Within r2SCAN+rVV10, orthorhombic La2Si3B (Imm2) is found to have a volume of 19.4 Å³/atom.
Within HSE06+D3, trigonal Ba5O4(OH)2 (P-3m1) is found to have a volume of 18.4 Å³/atom.
Within r2SCAN, monoclinic Na2NbSbO6 (P2_1/c) is found to have a volume of 11.6 Å³/atom.
tetragonal CrSeI (P4_2/mmc) was studied in r2SCAN+rVV10, where its volume equals 26.0 Å³/atom.
Measurements on Na2BeF4 (P21/c) find a volume of 12.51 Å³/atom (diffraction). monoclinic Na2BeF4 (P2_1/c) was studied in r2SCAN, where its volume equals 12.1 Å³/atom.
Experiment gives K2AlF5 (P4/mmm) a volume of 16.45 Å³/atom (diffraction). Within r2SCAN, tetragonal K2AlF5 (P4/mmm) is found to have a volume of 16.1 Å³/atom.
Within r2SCAN+rVV10, orthorhombic LaTe3 (Cmcm) is found to have a volume of 32.3 Å³/atom.
tetragonal CsLi2TlCl4 (P-4m2) was studied in r2SCAN+rVV10, where its volume equals 25.4 Å³/atom.
Within PBEsol, cubic Ag6ZnGa (Fm-3m) is found to have a volume of 16.2 Å³/atom.
When Cs2PdF6 (Fm-3m) is measured, the volume is 20.25 Å³/atom (diffraction). cubic Cs2PdF6 (Fm-3m) was studied in r2SCAN, where its volume equals 20.3 Å³/atom.
cubic TlMnCrCl6 (F-43m) was studied in r2SCAN+U+rVV10, where its volume equals 25.4 Å³/atom.
In experiments on ZrS (P4/nmm), the volume is 19.88 Å³/atom (diffraction). tetragonal ZrS (P4/nmm) was studied in r2SCAN, where its volume equals 18.0 Å³/atom.
Experimentally, K2ZrO3 (Pnma) has a volume of 18.20 Å³/atom (diffraction). orthorhombic K2ZrO3 (Cmc2_1) was studied in r2SCAN, where its volume equals 17.9 Å³/atom.
orthorhombic ThTcAl (Imma) was studied in r2SCAN+rVV10, where its volume equals 19.7 Å³/atom.
RhCuH2 (P-4m2) was studied in r2SCAN, where its volume equals 8.2 Å³/atom.
As measured, MgH2 (P42/mnm) has a volume of 10.27 Å³/atom (diffraction). Within r2SCAN, tetragonal MgH2 (I4_1/amd) is found to have a volume of 11.2 Å³/atom.
Within r2SCAN+rVV10, tetragonal Hg2SnF4 (I4/m) is found to have a volume of 18.2 Å³/atom.
Within r2SCAN, tetragonal NaAlSn2P4 (I-4) is found to have a volume of 24.8 Å³/atom.
Within r2SCAN, hexagonal Ba5Tl2In3Sn (P-6m2) is found to have a volume of 36.4 Å³/atom.
Within r2SCAN+rVV10, hexagonal Hf5CuSb3 (P6_3/mcm) is found to have a volume of 19.8 Å³/atom.
Within r2SCAN, tetragonal Zr2Ge2SbTe (P4mm) is found to have a volume of 21.5 Å³/atom.
hexagonal CaPt2Zn3 (P6/mmm) was studied in r2SCAN, where its volume equals 17.4 Å³/atom.
monoclinic CuBeF4 (P2_1/c) was studied in r2SCAN+rVV10, where its volume equals 11.2 Å³/atom.
BaAuGe (P63/mmc) was studied in r2SCAN+rVV10, where its volume equals 27.7 Å³/atom.